PBE+D3(BJ) predicts that 2H-WSe2 [P63/mmc] (+2.4% biaxial strain in the (0001) plane) has a volume of 20.6 Å³/atom. Experiment gives unstrained WSe2 (P63/mmc) a volume of 20.26 Å³/atom (diffraction).
CHGNet 0.3.0 (machine-learned potential) predicts that cubic IrSi [P2₁3, no. 198] has a volume of 13.6 Å³/atom. Experiment gives IrSi (Pnma) a volume of 13.99 Å³/atom (diffraction).
PBE+U predicts that monoclinic AlGd₂Ge₆ [C2/m, no. 12] has a volume of 20.9 Å³/atom.
rev-vdW-DF2 predicts that Ga2B2N3As [Pmm2] (at 2 GPa) has a volume of 13.3 Å³/atom.
PBE gives HfSi [Cmmm] a volume of 17.7 Å³/atom. When HfSi (Pnma) is measured, the volume is 16.97 Å³/atom (diffraction).
PET-OMat-S (machine-learned potential) predicts that Zr3GeO8 [I-42m] (+0.8% biaxial strain in the (001) plane) has a volume of 11.4 Å³/atom. Experiment gives unstrained Zr3GeO8 (I-42m) a volume of 10.91 Å³/atom (diffraction).
PBEsol predicts that tetragonal Ge₃SnS₂Te₂ [P4/mmm, no. 123] (at 2 GPa) has a volume of 23.4 Å³/atom.
SevenNet-0 (machine-learned potential) gives monoclinic Al₃GaN₄ [Cm, no. 8] (Cm order with 46% unlike pairs) a volume of 10.9 Å³/atom.
GFN1-xTB (tight binding) gives orthorhombic SiSn [Imm2, no. 44] (+1.2% biaxial strain in the (001) plane) a volume of 27.3 Å³/atom.
PBEsol gives hexagonal Na₆CSe [P6̄m2, no. 187] a volume of 22.4 Å³/atom.
PET-OMat-S (machine-learned potential) predicts that orthorhombic Zr₃HfO₈ [Pmm2, no. 25] (+2% biaxial strain in the (100) plane) has a volume of 11.8 Å³/atom.
PBEsol gives HfTiS4 [Pc] a volume of 18.0 Å³/atom.
PBE predicts that InGa3As2Sb2 [Amm2] has a volume of 28.3 Å³/atom.
PBE predicts that orthorhombic SnZnCTe [I2₁2₁2₁, no. 24] (+1% biaxial strain in the (001) plane) has a volume of 22.7 Å³/atom.
LDA predicts that monoclinic TiZrHfSiO₈ [P2, no. 3] has a volume of 11.6 Å³/atom.
PBEsol predicts that tetragonal BiLiCs₂Cl₆ [P4/mmm, no. 123] has a volume of 30.8 Å³/atom.